First-principles data

r²SCAN+rVV10 predicts that Ra2P7I (space group P21/m) has a mean atomic volume of 28.0 Å³ per atom.
r²SCAN predicts that Ba1 Ru1 Sn3 (space group I4mm, no. 107) has a mean atomic volume of 26.9 Å³ per atom.
r²SCAN+rVV10 predicts that Br2 Cl1 Cs1 Sr1 (space group P4/mbm, no. 127) has a mean atomic volume of 38.8 Å³ per atom.
r²SCAN+rVV10 predicts that Ge1 P4 Rb4 S12 (space group C2/c, no. 15) has a mean atomic volume of 26.8 Å³ per atom. Experiment gives it a volume of 27.35 Å³/atom (293 K, diffraction).